DFT results

With DFT (LDA), we obtain for InGaAs2O8 [P-1, no. 2] a volume of 10.1 Å³/atom. Calculations on Zn2PbSiN4 [Pm] with PET-OMAD-S (machine-learned potential) yield a volume of 12.5 Å³/atom. With PET-OMAD-S+D3(BJ) (machine-learned potential), we obtain for LuScS2Cl2 [Pmm2, no. 25] a volume of 22.4 Å³/atom. Calculations on ZnAgCu [I4mm, no. 107] with SOGGA11 (remark: doubtful: it relaxed to a cell whose proportions differ from the given one's by over 8%) yield a volume of 15.4 Å³/atom. Calculations on rock-salt ZnO [Fm-3m] with TM yield a volume of 9.9 Å³/atom. Experiment gives ZnO (P63mc) a volume of 11.90 Å³/atom (293 K, diffraction). With HSEsol, we obtain for Si3CGe2 [I-4m2, no. 119] a volume of 16.8 Å³/atom. Calculations on BaAl2Se2Te2 [Cccm, no. 66] with r²SCAN+D4+SOC yield a volume of 32.4 Å³/atom. With DFT (LDA), we obtain for CdZn3SnO6 [R3m, no. 160] a volume of 12.3 Å³/atom. Calculations on BaCu2O3 [Cmmm, no. 65] with DFT (PBEsol) yield a volume of 14.6 Å³/atom. With DFT (LDA), we obtain for 2H-InAs ((0001) in-plane biaxial strain of -3%) a volume of 26.1 Å³/atom. In the lab, unstrained InAs (F-43m) shows a volume of 27.79 Å³/atom (diffraction). Calculations on K3ClBr2 [P-3m1, no. 164] with optB88-vdW yield a volume of 34.0 Å³/atom. With DFT (r2SCAN), we obtain for CuGePSe [R3m, no. 160] a volume of 20.3 Å³/atom. With HSE12+SOC, we obtain for Sr3MgN [Pm-3m, no. 221] a volume of 30.7 Å³/atom. With SevenNet-0 (machine-learned potential), we obtain for Hf2PdH2 [I4/mmm, no. 139] a volume of 12.7 Å³/atom. Calculations on Ta4Mo [R-3m, no. 166] with SCAN+rVV10 yield a volume of 17.0 Å³/atom. Calculations on Na2H2SSe [Pm, no. 6] with optB88-vdW yield a volume of 18.3 Å³/atom. With PET-MAD-S 1.6 (machine-learned potential), we obtain for Ba2RuRhPb2 [P-4m2, no. 115] a volume of 29.8 Å³/atom. Calculations on Cd2AgAu5 [I4/mmm] with PET-OMAD-S (machine-learned potential) yield a volume of 17.4 Å³/atom. With DFT (r2SCAN), we obtain for ordered Ba0.25Sr0.75S [P4/mmm, no. 123] a volume of 29.1 Å³/atom. With EAM (force field), we obtain for tetragonal TaNi3 ((001) in-plane biaxial strain of -3.6%) a volume of 11.6 Å³/atom. In experiments on unstrained TaNi3 (I4/mmm), the volume is 12.26 Å³/atom (diffraction). Calculations on η-AuSn4 [Ccce, no. 68] (uniaxial strain ∥ [100]: -0.8%) with r²SCAN+SOC yield a volume of 25.3 Å³/atom. In experiments on unstrained AuSn4 (Aea2), the volume is 24.84 Å³/atom (diffraction). With r²SCAN+rVV10, we obtain for RuCoNiAl3 [P4mm] (+2% biaxial strain in the (001) plane) a volume of 12.4 Å³/atom. With DFT (LDA), we obtain for LaIr2B2N [I4/mmm] (+1.6% uniaxial strain along [001]) a volume of 12.5 Å³/atom. With DFT (PBEsol), we obtain for In5AlAs2Sb4 [P3m1, no. 156] ((0001) in-plane biaxial strain of -1%) a volume of 31.0 Å³/atom.